SbSc2Te in #194 was studied in DFT-r2SCAN, where its shear modulus equals 41 GPa and its Young's modulus equals 104 GPa.
Within DFT-r2SCAN, L12 MnPt3 in Pm-3m is found to have a shear modulus of 93 GPa and a Young's modulus of 246 GPa.
As measured, Be2O4Si (R-3) has a shear modulus of 98.9 GPa (isotropic average of measured elastic constants). phenakite (Be2O4Si) was studied in DFT-r2SCAN, where its shear modulus equals 104 GPa and its Young's modulus equals 264 GPa.
Within DFT-r2SCAN, Y2NiZnSi2 in P-6m2 is found to have a shear modulus of 62 GPa and a Young's modulus of 154 GPa.
Within r²SCAN+rVV10, Ba2Au3Si in Imm2 is found to have a shear modulus of 22 GPa and a Young's modulus of 59 GPa.
MgSnAsP in I212121 was studied in DFT-r2SCAN, where its shear modulus equals 27 GPa and its Young's modulus equals 71 GPa.
In experiments on CaGeO3 (Pnma), the shear modulus is 109.5 GPa (ultrasonic interferometry with synchrotron X-rays). Within DFT-r2SCAN, CaGeO3 in #88 is found to have a shear modulus of 67 GPa and a Young's modulus of 172 GPa.
Within r²SCAN+rVV10, Cu2GeS2Se in #44 is found to have a shear modulus of 34 GPa and a Young's modulus of 89 GPa.
Within DFT-r2SCAN, Fe2Ir in #63 is found to have a shear modulus of 104 GPa and a Young's modulus of 269 GPa.
Within r²SCAN+rVV10, HgSe4Zn3 in #215 is found to have a shear modulus of 23 GPa and a Young's modulus of 62 GPa.
HfO5Sc2 in #63 was studied in DFT-r2SCAN, where its shear modulus equals 69 GPa and its Young's modulus equals 182 GPa.
N6TiY8 in #148 was studied in DFT-PBEsol, where its shear modulus equals 54 GPa and its Young's modulus equals 138 GPa.
Cu2GeSeTe2 in #44 was studied in DFT-r2SCAN, where its shear modulus equals 26 GPa and its Young's modulus equals 67 GPa.
C6TiV5 in #12 was studied in DFT-r2SCAN, where its shear modulus equals 221 GPa and its Young's modulus equals 535 GPa.
BiCs2HgI6 in #14 was studied in r²SCAN+rVV10, where its shear modulus equals 5 GPa and its Young's modulus equals 14 GPa.
Within DFT-r2SCAN, RuRh7 in Fm-3m is found to have a shear modulus of 170 GPa and a Young's modulus of 426 GPa.